DFT results

* NiSi(BO3)2 (R-3): r2SCAN+U net magnetic moment 0.20 μB/atom
* YCu₆O₈Cl (Fm3̄m, No. 225): DFT (r2SCAN) quadrupole coupling size (O) 7.68 MHz, highest NQR line (O) 2.27 MHz
* EuIrSiN (P4/nmm, No. 129): DFT (r2SCAN) largest spin moment within a sphere 6.47 μB
* CaCuAs₂O₇ (P2₁/c, No. 14): DFT (r2SCAN) volume 12.8 Å³/atom; vs observed: volume 12.97 Å³/atom (diffraction)